PW91 gives ordered Hf0.5Zr0.5CO4 [I-4m2] (at 1.5 GPa) a hole mass (harmonic mean over directions) of 2.165 m_e.
PBEsol+D3(BJ) predicts that InHF2 [P4/mmm] (-1.6% biaxial strain in the (001) plane) has a hole mass (harmonic mean over directions) of 0.554 m_e, an energy relative to the unstrained cell of 7.779 meV/atom and a mean in-plane stress, positive in tension of -4.579 GPa.
DFT (PBEsol) predicts that beta-NaS [P63/mmc] (at 6 GPa) (remark: doubtful) has a hole mass (harmonic mean over directions) of 0.823 m_e.
DFT (PBE) gives Cs3LuF3Br3 [R3m] (at 1 GPa) a hole mass (harmonic mean over directions) of 1.143 m_e.
DFT (PBEsol) gives ordered Ge0.2Si0.8 [R3m] (-1.5% biaxial strain in the (0001) plane) (remark: doubtful: the gap is so narrow that the bands may be inverted) a hole mass (harmonic mean over directions) of 0.194 m_e.
rev-vdW-DF2 predicts that GaB3N2P2 [P3m1] has a hole mass (harmonic mean over directions) of 0.957 m_e.
SCAN gives AlB3N4 [P-4m2] (+3% biaxial strain in the (110) plane) a hole mass (harmonic mean over directions) of 0.711 m_e, an energy relative to the unstrained cell of 24.96 meV/atom and a mean in-plane stress, positive in tension of 18.71 GPa.
optB88-vdW predicts that cadmium gallium sulfide (CdGa2S4) [Fd-3m] has a hole mass (harmonic mean over directions) of 0.744 m_e, a shear modulus (Hill average) of 22.94 GPa, a Young's modulus (Hill average) of 62.27 GPa, an elastic constant C11 of 82.92 GPa and an elastic constant C12 of 67.46 GPa. In the lab, CdGa2S4 (I-4) shows a hole mass of 0.59 m_e (single crystal, 10 K, analysis of measured exciton spectra).
GLLB-SC gives an atomically thin sheet of GeBiSbTe4 a hole mass (harmonic mean over directions) of 0.432 m_e.
DFT (PBE) predicts that titanium bromide (TiBr4) [C2/c] has a hole mass (harmonic mean over directions) of 0.959 m_e.
DFT (PBEsol) gives ordered In0.5Al0.5N [P3m1] (on the lattice of GaAlN2) a hole mass (harmonic mean over directions) of 0.627 m_e.
DFT (PBEsol) predicts that ordered Ge0.25Si0.75 [Cm] (+1.5% uniaxial strain along [100]) has a hole mass (harmonic mean over directions) of 0.179 m_e, an energy relative to the unstrained cell of 2.188 meV/atom and a uniaxial stress, positive in tension of 2.240 GPa.
DFT (PBEsol) predicts that yttrium lead titanium oxide (Y2PbTiO6) [R32] has a hole mass (harmonic mean over directions) of 4.223 m_e.
r²SCAN+D3(BJ) predicts that ordered Mg0.375Cd0.125Zn0.5O [Pm] (+4.5% shear strain between [001] and [010]) has a hole mass (harmonic mean over directions) of 0.830 m_e.
DFT (PBE) predicts that Pb2Si3C5 [Cm] has a hole mass (harmonic mean over directions) of 0.549 m_e.
SCAN gives magnesium hafnium oxide (MgHfO3) [P4mm] (remark: doubtful) a hole mass (harmonic mean over directions) of 1.751 m_e.